crystal & symmetry & case & method & remark & result & expt. \\
\hline
BiNbO4 & Cm & - & DFT-PBEsol & - & incompressibility 81 GPa & - \\
Li2KF3 & Immm, orthorhombic & +1.6% biaxial strain in the (010) plane & DFT-r2SCAN & - & elastic strain energy 1.565 meV per atom; average of the two in-plane principal stresses (tension taken as positive) 1.327 GPa & - \\
Zn2SrBa3As2Sb2 & Pm, monoclinic & - & PET-OMat-S (machine-learned potential) & - & lowest optical-branch frequency at the BZ center (negative for an imaginary mode) 28.27 cm^-1 & - \\
AuPd & R-3m, rhombohedral & - & vdW-DF-cx & - & DOS near EF (about ±0.2 eV) 0.691 states/eV per atom; ⟨vF⟩ 4.844 10⁵ m/s & - \\
Nb3ZrN4 & Pm-3m, cubic & - & DFT-r2SCAN & - & density ρ 8.002 g/cm3; average nearest-neighbor distance 2.227 Å; unit-cell parameter a 4.455 Å; average bond length from Zr to its 6 closest atoms 2.227 Å; average bond length from Nb to its 6 closest atoms 2.227 Å & - \\
Ga3InSb4 & R3m, rhombohedral & - & PET-OMat-S (machine-learned potential) & - & heat of formation -0.1 eV/atom & - \\
1T-SnSe2 & - & +1.5% uniaxial strain along [11-20] & r²SCAN+D3(BJ) & - & lowest optical-branch frequency at the BZ center (negative for an imaginary mode) 122.1 cm^-1; directionally averaged lattice thermal conductivity κL at 300 K 6.631 W/m-K; κL perpendicular to c at 300 K 9.203 W/m-K; mean κ_lat of the monoisotopic crystal at T = 300 K 6.750 W/m-K & unstrained SnSe2 (P-3m1): thermal conductivity = 6.9 W/(m K) (single crystal, in the basal plane, 300 K, laser flash) \\
paratellurite (TeO2) & - & -3% biaxial strain in the (110) plane & DFT-PBEsol & - & theoretical direct band gap 2.768 eV & unstrained TeO2 (alpha-TeO2 (paratellurite), P41212): smallest direct gap = 3.79 eV (powder, diffuse reflectance spectroscopy) \\
InAu2Sb & Pmmm & - & DFT-PBEsol & without LO-TO splitting & highest Γ-point phonon frequency 136 cm^-1 & - \\
BeGePAs & I212121 & - & DFT-PBEsol & without LO-TO splitting & highest Γ-point phonon frequency 583 cm^-1 & - \\
PdY2Te & R-3m, rhombohedral & - & DFT-PBEsol & - & electrical resistivity at 300 K 63 micro-ohm cm & - \\
Bi2Al3AgTe2 & P-4m2, tetragonal & - & DSH & - & theoretical energy band gap 0.8 eV & - \\
CaSrPBr & R3m, rhombohedral & - & PET-MAD-S 1.6+D3(BJ) (machine-learned potential) & - & incompressibility 36 GPa & - \\
Zr2SbS & R3m, rhombohedral & - & DFT (LDA) & - & theoretical energy band gap 0.0 eV & - \\
ZrGaAl2 & I4/mmm & at 20 GPa & DFT-r2SCAN & without LO-TO splitting & highest Γ-point phonon frequency 379 cm^-1 & - \\
GaSrPO & P3m1, trigonal & - & DFT-PBEsol & - & lowest optical-branch frequency at the BZ center (negative for an imaginary mode) 102.0 cm^-1; ε∞ (isotropic average) 7.215; directionally averaged lattice thermal conductivity κL at 300 K 8.940 W/m-K; κL perpendicular to c at 300 K 9.899 W/m-K; κph ∥ c at 300 K 7.021 W/m-K; mean κ_lat of the monoisotopic crystal at T = 300 K 9.037 W/m-K & - \\
TaB4 & P63/mmc, hexagonal & - & DFT-r2SCAN & - & heat of formation -0.2 eV/atom & - \\
Mo5Sc & C2/m, monoclinic & - & DFT-r2SCAN & - & lowest optical-branch frequency at the BZ center (negative for an imaginary mode) 143.9 cm^-1 & - \\
Ta4Ti & R-3m, rhombohedral & -2.4% biaxial strain in the (0001) plane & EAM (force field) & - & elastic strain energy 20.07 meV per atom; average of the two in-plane principal stresses (tension taken as positive) -7.586 GPa & - \\
Ga2Mn4VTa & I4/mmm, tetragonal & - & PET-OMat-S (machine-learned potential) & - & incompressibility 146 GPa & - \\
Sn2S & P63/mmc & - & DFT-PBEsol & - & lowest optical-branch frequency at the BZ center (negative for an imaginary mode) 30.92 cm^-1 & - \\
Bi4S4I3Cl & Cm, monoclinic & - & HSE06+D3(BJ) & - & theoretical direct band gap 2.377 eV & - \\
Ni6GeSi2 & P-62m, hexagonal & - & DFT-PBEsol & - & incompressibility 208 GPa & - \\
Mo2SSe2Te & P3m1 & - & rVV10 & - & lowest optical-branch frequency at the BZ center (negative for an imaginary mode) 23.99 cm^-1 & - \\